DFT results

Within MACE-MPA-0 (machine-learned potential), C substituting for P (next to 3 Al and 1 Ga) in GaAlP2 (P3m1) (1 in 18) is found to have an energy of substitution of 1.72 eV.

An In_Lu center in LuAl3O6 (R3) (1-in-4 replacement) was studied in HSE06@PBE, where its calculated widest band gap in the vicinity of the Fermi level equals 6.418 eV and its calculated ε(lowest unoccupied) − ε(highest occupied) equals 6.418 eV.

Within LDA, a Bi_S center (next to 1 Ta and 2 W) in TaNbW2S8 (Pmm2) (dopant: Bi, 6.25%) is found to have a near-Fermi-level density of states (DOS, window half-width ≈ 0.4 eV) of 0.391 states/eV per atom.

Within PBEsol, an Al_Pb center (next to 3 S and 3 Te) in Pb3SSeTe (P3m1) (1-in-12 replacement) (remark: doubtful) is found to have a total spin moment m_s of the cell of 0.136 Bohr magnetons and a largest on-site spin moment of 0.014 Bohr magnetons.

BaSnF4 (barium tetrafluorostannate) (P4/nmm) was studied in PET-MAD-S 1.6+D3(BJ) (machine-learned potential), where its formation energy equals -3.40 eV atom⁻¹.

Within PET-MAD-S 1.6+D3(BJ) (machine-learned potential), the (001) surface of Al4GeO8 (C2/m) (15.1 Å film) is found to have a surface energy of 1.95 J m-2.

Within PBE+D3(BJ), cristobalite-type germanium dioxide (001) (P41212) (9.0-Å-thick slab) is found to have an IP of 7.87 eV.

Within PBEsol, a N_C center (next to 6 Hf) in Al4Hf2C5 (R-3m) (dopant: N, 20%) is found to have a near-Fermi-level density of states (DOS, window half-width ≈ 0.4 eV) of 0.130 states/eV per atom.

HfFe2 (Fd-3m) was studied in LDA, where its near-Fermi-level density of states (DOS, window half-width ≈ 0.4 eV) equals 1.115 states/eV per atom, its electron spin polarization in an energy window around E_F equals -11.90 % and its largest on-site spin moment equals 1.414 Bohr magnetons.

Within HSE06@PBE, a 2D slab of Bi2Te2Se (R-3m) (2 ML) is found to have a calculated bandgap energy of 0.74 eV. As measured, bulk Bi2Te2Se (R-3m) has a band gap of 0.3 eV.

inverse Heusler Mn2RuSi (110) (4.0-Å-thick slab) was studied in PBE, where its workfunction equals 4.38 eV.

Pd substituting for Pt in CoPtSi2 (Pmn21) (1 in 8) was studied in PBEsol, where its energy of substitution equals 0.42 eV.

The (110) surface of YAl2N3 (Cmc21) (15.0 Å film) was studied in LAK, where its calculated bandgap energy equals 2.35 eV.

Cs2Ga2TeS3 (P1) was studied in PBE, where its formation energy equals -0.99 eV atom⁻¹.

GaAlNAs (11-20) (P3m1) (5.3-Å-thick slab) was studied in PBE, where its electron affinity χ equals 4.37 eV.

dhcp silver (0001) (7.0-Å-thick slab) was studied in PBEsol, where its mean nearest-neighbour (NN) spacing equals 2.851 Å, its distance between the top and bottom atomic planes of the slab equals 4.637 Å and its separation of the closest pair of atoms equals 2.851 Å.

A-cerium(III) oxide (0001) (17.8-Å-thick slab) was studied in PBEsol, where its magnetization M equals 0.40 μ_B/atom.

Within HSE06, a 2D slab of SnGeSSe (remark: doubtful: it includes the strain energy of another functional's geometry) is found to have an enthalpy of mixing from the two-dimensional end members Sn2SSe and Ge2SSe of the same structure type of -8.089 meV atom⁻¹.

A Ga_Cd center in CdZnO2 (R3m) (1-in-7 replacement) was studied in PBEsol, where its calculated ε(lowest unoccupied) − ε(highest occupied) equals 0.000 eV.

A 2D slab of ZnI2O6 (P3) (2 ML) was studied in PBE+D3, where its calculated bandgap energy equals 2.76 eV. Experiment gives bulk ZnI2O6 (P21) a band gap of 3.9 eV (powder, optical absorption edge).

Ru2IrNi2Al5 (P4mm) was studied in LDA (remark: doubtful: it includes the strain energy of another functional's geometry), where its formation energy equals -0.75 eV atom⁻¹.

Within rev-vdW-DF2, a 2D slab of InGaSeTe (Cm) (3 ML) is found to have a calculated bandgap energy of 0.46 eV.

Within PBEsol+U, NaCoF4 (Cmmm) is found to have an average volume per atom of 12.8 Å^3/atom.

Within PBEsol, Ga2InSb3 (11-20) (P3m1) (4.4-Å-thick slab) is found to have an electron affinity χ of 3.86 eV.